Simulation summary

- ScSnTe (P4/nmm): PBEsol formation energy -0.84 eV/atom
- Sc2Co5NiB4 (Cmmm): PBEsol formation energy -0.61 eV/atom
- FrRb2TaO4 (I-42m), on the lattice of FrK2TaO4: r2SCAN lowest optical phonon at the zone centre (negative if imaginary) -45.72 cm⁻¹
- hexagonal LaZnSi (P6_3/mmc): r2SCAN (remark: without LO-TO splitting) highest zone-center phonon 325 cm-1
- tetragonal BaMnCoP2 (I-4m2): PET-OMat-S (machine-learned potential) elastic constant C44 40.04 GPa, Poisson's ratio (Hill average) 0.244, longitudinal speed of sound in a polycrystal 5.065 km/s, transverse speed of sound in a polycrystal 2.949 km/s, elastic Debye temperature 368.8 K
- monoclinic CuZnAlSe3 (Cm): r2SCAN electron effective mass 0.14 m_e
- rhombohedral ScCuS2 (R3m): PBEsol (remark: without LO-TO splitting) highest zone-center phonon 392 cm-1
- tetragonal BeMg4Se5 (I-4): MACE-MPA-0 (machine-learned potential) shear modulus (Hill average) 22.69 GPa, Young's modulus (Hill average) 59.49 GPa, elastic constant C11 78.29 GPa, elastic constant C12 36.88 GPa, elastic constant C13 42.65 GPa, elastic constant C33 71.69 GPa
- orthorhombic La4Te3SeCl4 (Fmm2): r²SCAN+D3(BJ) computed band gap 2.36 eV
- monoclinic Sr2CaWO6 (C2/m): PBEsol electron effective mass 0.94 m_e
- tetragonal Ca2Zn3La (P4/mmm): WC computed band gap 0.00 eV
- tetragonal MgRh2PdB (P4/mmm): HSE06 density of states within about 0.2 eV of the Fermi level 0.719 states/eV per atom
- monoclinic Ba4Tl3InP4 (Cm): r2SCAN volume 32.2 Å³/atom
- orthorhombic Ga3InP3Sb (Amm2): vdW-DF2 formation energy -0.27 eV/atom
- Zr2Ti2Pd3PtSi4 (Fmm2): HSE06 volume 17.6 Å³/atom
- CrB4 (Immm), +1.6% uniaxial strain along [100], other dimensions held: revTPSS density of states within about 0.2 eV of the Fermi level 0.126 states/eV per atom
- tetragonal Zr2Sn (P4/nmm): r2SCAN volume 23.0 Å³/atom
- rhombohedral elemental antimony (R-3m): PET-OMAD-S (machine-learned potential) volume 29.8 Å³/atom [measured: volume = 30.21 Å³/atom (299 K, diffraction)]
- cubic YLaAgCu (F-43m): PBEsol density of states within about 0.2 eV of the Fermi level 0.856 states/eV per atom, shear modulus (Hill average) 22.29 GPa, Young's modulus (Hill average) 60.17 GPa, elastic constant C11 93.54 GPa, elastic constant C12 53.08 GPa, elastic constant C44 23.79 GPa
- tetragonal ZrTiCu2Si4 (P4mm): PET-OMAD-S (machine-learned potential) (remark: without LO-TO splitting) highest zone-center phonon 367 cm-1
- Al3P2As (P3m1): HSE12 computed band gap 2.27 eV
- rhombohedral V2WTa2 (R-3m), at the lattice parameters of V2WMo2: SCAN density of states within about 0.2 eV of the Fermi level 1.155 states/eV per atom
- A15 Mo3Al (Pm-3n): HSE06 formation energy -0.24 eV/atom
- rhombohedral LaCaPtAl (R3m): AM05 formation energy -0.59 eV/atom